{"formula": "rock salt GaTe", "sg": "Fm-3m, no. 225", "case": "(311) face", "xc": "r²SCAN+rVV10", "electron work function [eV]": 4.94}
{"formula": "CuB3SeS3", "sg": "Immm, no. 71", "xc": "Boltzmann equation in r²SCAN", "wave-like tunneling fraction of the lattice thermal conductivity at room temperature from the Boltzmann transport equation with r2SCAN [%]": 4.41, "κ_ph anisotropy (most conductive over least conductive direction) at room temperature in r2SCAN": 4.1, "κ_lat along the lowest-conductivity axis (T = 300 K, r²SCAN) [W/mK]": 2.55, "mode-averaged phonon linewidth normalized by frequency at room temperature with the r2SCAN meta-GGA [%]": 2.6, "κ_l,avg (300 K, phonon BTE, r2SCAN) [W/mK]": 5.49}
{"formula": "LuBiCl6", "sg": "R3, no. 146", "case": "gap: own, wavelength: 193, period: 100, width: 30, height: 150", "xc": "Meep, on r²SCAN", "wire-grid extinction ratio (ER) at λ = 193 nm [dB]": 32.9, "optical transmission through the wire-grid polarizer (WGP) at 193 nm [%]": 29}
{"formula": "ZnFeO2", "sg": "P42/mmc, no. 131", "xc": "r²SCAN+U", "magnetic moment per atom [μB/atom]": 0.00}
{"formula": "Li2Pd2Be7B", "sg": "R3m, no. 160", "case": "spin-orbit: if heavy", "xc": "r2SCAN", "ρ_ph(300 K) along the best-conducting direction (r2SCAN, SOC-corrected where applicable) [μΩ·cm]": 13.95, "ratio of worst-direction to best-direction resistivity in r2SCAN, after any SOC correction": 1.25, "phonon contribution to the resistivity at 77 K from Ziman's formula with the r2SCAN functional and any spin-orbit coupling (SOC) correction [μΩ·cm]": 0.93, "temperature coefficient of resistivity (TCR) due to electron-phonon scattering at room temperature [% per K]": 0.507, "τ_Drude (300 K, r2SCAN, SOC-corrected where applicable) [fs]": 21.5, "r2SCAN plasma energy including any spin-orbit correction [eV]": 3.77}
{"formula": "Tb2Fe3Al", "sg": "P63/mmc, no. 194", "xc": "r2SCAN", "shear modulus μ [GPa]": 52, "elastic modulus [GPa]": 129}
{"formula": "Ag3TaS4", "sg": "Pmn21, no. 31", "xc": "r²SCAN+rVV10", "density [g/cm^3]": 5.72}
{"formula": "Mg2Ga4Sn", "sg": "I4/mmm, no. 139", "case": "(111) face", "xc": "r2SCAN", "E_surf [J/m^2]": 0.75}
{"formula": "Ta2Nb2V7Ge", "sg": "P3m1, no. 156", "xc": "r2SCAN", "density [g/cm^3]": 9.02, "decomposition energy ΔE_d (compound minus competing phases) [meV/atom]": 20, "cohesive energy (E_coh) [eV atom⁻¹]": 5.65, "total density of states (TDOS) at E_F [per eV per atom]": 0.85}
{"formula": "HgP4", "sg": "R-3m", "xc": "HSE06+D3", "theoretical band gap [eV]": 0.47}
{"formula": "SnSb4As3", "sg": "R3m", "case": "(0001) surface", "xc": "r2SCAN", "E_surf [J/m^2]": 0.12}
{"formula": "BPH4", "sg": "Pmn21, no. 31", "case": "(021) face", "xc": "r²SCAN+rVV10", "E_surf [J/m^2]": 0.14}
{"formula": "AcAlO3", "sg": "Pm-3m, no. 221", "xc": "HSE06", "formation enthalpy [eV atom⁻¹]": -3.41}
{"formula": "Hf3GeN", "sg": "Cmcm", "case": "spin-orbit: if heavy", "xc": "the Boltzmann equation for a metal (on r²SCAN's electron-phonon coupling, with PBEsol's spin-orbit correction)", "resistivity due to phonon scattering at room temperature, calculated with the r2SCAN functional and any correction for spin-orbit interaction [μΩ·cm]": 36.77, "lowest principal resistivity ρ_min at room temperature (phonon scattering only) [μΩ·cm]": 20.06, "maximum-to-minimum directional resistivity ratio": 3.80, "r2SCAN electron mean free path at room temperature, including any spin-orbit correction [nm]": 5.8, "τ_Drude (300 K, r2SCAN, SOC-corrected where applicable) [fs]": 12.5, "r2SCAN resistivity of a square wire of width 8 nm at room temperature, including any spin-orbit correction [μΩ·cm]": 28.4}
{"formula": "CaMgScN2", "sg": "P3m1, no. 156", "xc": "r2SCAN", "volume per atom [A^3/atom]": 15.8}
{"formula": "LiNbO3-type ZnGeO3", "case": "temperature: 300, bands: hse06, carriers: electrons, doping: 19", "xc": "r²SCAN's bands fitted to HSE06's (with spin-orbit coupling)", "energy gap E_g of the band structure used, at the HSE06+SOC level [eV]": 3.71}
{"formula": "ZnAl2HfN4", "sg": "Pmn21, no. 31", "xc": "r2SCAN", "volume per atom [A^3/atom]": 11.8}
{"formula": "HfSe", "sg": "P4/nmm, no. 129", "xc": "r²SCAN+D4", "density [g/cm^3]": 10.76, "decomposition energy ΔE_d (compound minus competing phases) [meV/atom]": 156, "total density of states (TDOS) at E_F [per eV per atom]": 0.46}
{"formula": "Cu2AgSnP7", "sg": "P21, no. 4", "xc": "r2SCAN", "r2SCAN-BTE κ_l ∥ a at room temperature [W/mK]": 1.88, "b-axis lattice thermal conductivity at room temperature from the Boltzmann transport equation with r2SCAN [W/mK]": 1.71, "lattice thermal conductivity along the c axis at room temperature (BTE, r2SCAN) [W/mK]": 1.72, "phonon mean-free-path at a normalised accumulated thermal conductivity of 0.5 at room temperature (Peierls–Boltzmann equation, r²SCAN) [nm]": 44.5, "lattice contribution to the thermal conductivity at room temperature (directional average, single isotope per element, r2SCAN + BTE) [W/mK]": 1.84, "four-phonon contribution to the total scattering rate of heat-carrying phonons at room temperature (BTE, r2SCAN) [%]": 12.7}
{"formula": "CoNi2Pt", "sg": "P4/mmm, no. 123", "xc": "r2SCAN", "B_0 [GPa]": 215}
{"formula": "Mg2Ti2XeF14", "sg": "P-1, no. 2", "xc": "r2SCAN", "magnetic moment per atom [μB/atom]": 0.00}
{"formula": "TlEu6Ag3Te14", "sg": "P63/mcm", "xc": "r²SCAN+rVV10", "volume per atom [A^3/atom]": 31.0}
{"formula": "Pt2ThS4", "sg": "I41/a, no. 88", "xc": "r²SCAN+D4", "density [g/cm^3]": 8.87, "decomposition energy ΔE_d (compound minus competing phases) [meV/atom]": 65}
{"formula": "LaAgOS", "sg": "P4/nmm", "xc": "r2SCAN", "volume per atom [A^3/atom]": 18.8, "experiment": "volume = 18.74 Å³/atom (diffraction)"}